First-principles data

Formula & Space group & System & Theory & Remark & Result & experiment \\
\hline
L10 CoPt & - & - & AM05 & - & net magnetic moment 1.1 μB/atom & net moment = 1.2 μB/atom \\
Li$_6$ZrSn & Amm2, No. 38 & - & r²SCAN+rVV10 & - & calculated band gap 0.0 eV & - \\
Pt2Ni2CuRu3 & Fmmm & +1% biaxial strain in the (001) plane & DFT-PBEsol & - & lowest optical phonon at the zone centre (negative if imaginary) 70.71 cm⁻¹ & - \\
LiCa$_2$AgBr$_6$ & R3, No. 146 & - & PET-MAD-S 1.6 (machine-learned potential) & without LO-TO splitting & highest zone-center phonon frequency 231 cm-1 & - \\